In1 Na1 Se2 (space group R$\bar{3}$m) by r²SCAN+rVV10 => shear modulus 29 GPa, Young's modulus 71 GPa
Ni4 Sn2 Sr1 (100) (space group I4/mcm) by r2SCAN meta-GGA (remark: on (100), C next to Ni and Sr, H to Ni) => barrier to splitting adsorbed CH4 in r2SCAN 0.97 eV, barrier to splitting gaseous CH4 in r2SCAN 0.77 eV, energy of CH4's fragments side by side in r2SCAN 0.31 eV, transition-state energy for splitting CH4 in r2SCAN 0.77 eV
O10 Sn4 Ti1 (110) (space group P$\bar{4}$2$_{1}$m) by r2SCAN meta-GGA => surface energy 1.13 J/m²
Pt2SnSe3 (space group P-3m1) by r²SCAN+rVV10 => bulk modulus 72 GPa
Pb2MgTeO6 (space group Fm-3m), (100) surface by r2SCAN meta-GGA (remark: the crystal distorts in a learned potential) => semilocal ionisation energy 6.37 eV, semilocal electron affinity 2.86 eV
Al1 In1 P2 (space group P$\bar{4}$m2), zinc on the indium site by the study of a defect (r²SCAN, against HSE06's band edges) => defect's formation energy in mid-gap, under the growth that favours it 0.03 eV
Fe6 Ga6 Mn1 (space group R$\bar{3}$m) by r2SCAN meta-GGA => largest atomic moment 3.89 μB, magnetisation 1.26 T, size of the spin polarisation at Fermi level 42 %, lead of parallel spins over the best other order 12 meV per magnetic atom
K1 Sb1 Zn1 (space group P6$_{3}$/mmc) by r²SCAN+rVV10 => volume 30.3 Å³ per atom [experiment: volume = 31.24 Å³/atom (diffraction)]
double perovskite Ca2FeMoO6 by r²SCAN+U => volume 11.5 Å³ per atom [experiment: volume = 11.52 Å³/atom (diffraction)]
Ag2In2TeS3 (space group C2) by an optimally tuned hybrid (PBE-based) => tuned share of exact exchange at short range 31.5 %, spread of the Wannier function that it's tuned on 3.09 Å²
As1 Ga3 Se2 Te1 (space group Cm) by G0W0@r²SCAN (with r²SCAN's spin-orbit coupling added) => calculated least direct gap by G0W0 with spin-orbit coupling 1.13 eV, calculated excess of the least direct gap over the band gap by G0W0 with spin-orbit coupling 0.00 eV
Ca3 In3 Ni2 (space group C2/m) by r2SCAN meta-GGA => density 5.10 g/cm³, energy above competing phases 25 meV/atom, cohesive energy 3.25 eV/atom, states at Fermi level 0.45 per eV per atom
silicon monotelluride (SiTe) (space group Cmc2$_{1}$) by r2SCAN meta-GGA => electrons' distance to the next band at their edge 1.23 eV, holes' least distance to the next band, among the states near their edge 0.30 eV, hole mass in the lightest direction 0.26 mₑ, hole mass in the heaviest direction 0.95 mₑ, distance from the holes' edge to the other spin's 0.00 eV, holes' distance to the next band at their edge 1.17 eV
β-strontium orthosilicate by r²SCAN+rVV10 => density 4.59 g/cm³, energy above competing phases -64 meV/atom, cohesive energy 6.21 eV/atom [experiment: Sr2SiO4 (orthorhombic, Pnma): density = 4.5 g/cm³ (298 K)]
Mg15SnTe8S8 (space group C2), no spin by HSEsol => volume 27.5 Å³ per atom
Ge1 Ni3 Ti2 (space group P6$_{3}$/mmc) by r2SCAN meta-GGA => shear modulus 91 GPa, Young's modulus 236 GPa
S3 Se1 Zn4 (space group I$\bar{4}$2m) by r²SCAN+rVV10 => binding energy of a hydrogen-like donor 35.0 meV, orbital radius of a hydrogen-like donor 23.7 Å, static permittivity that screens a point charge 8.6
Al3 Ge1 Pu2 (space group R$\bar{3}$m) by r2SCAN meta-GGA => bulk modulus 80 GPa
Cu2 Pt3 Sr1 (space group P6/mmm) by DFT (PBEsol) => density 12.97 g/cm³, energy above competing phases -3 meV/atom, states at Fermi level 0.55 per eV per atom
indium(III) chloride (InCl$_{3}$) (space group Cmcm) by r2SCAN meta-GGA => net moment 0.00 μB per atom
Sr2AlO3Br (space group P4/nmm), (001) surface by r2SCAN meta-GGA => ionization potential 6.63 eV
B6P (space group R-3m) by r²SCAN+rVV10 => volume 8.7 Å³ per atom
Al1 Hf3 (space group P6$_{3}$/mmc) by r²SCAN+rVV10 => net moment 0.00 μB per atom
In2 P1 Sb1 (space group I$\bar{4}$2d) by r2SCAN meta-GGA => volume 30.1 Å³ per atom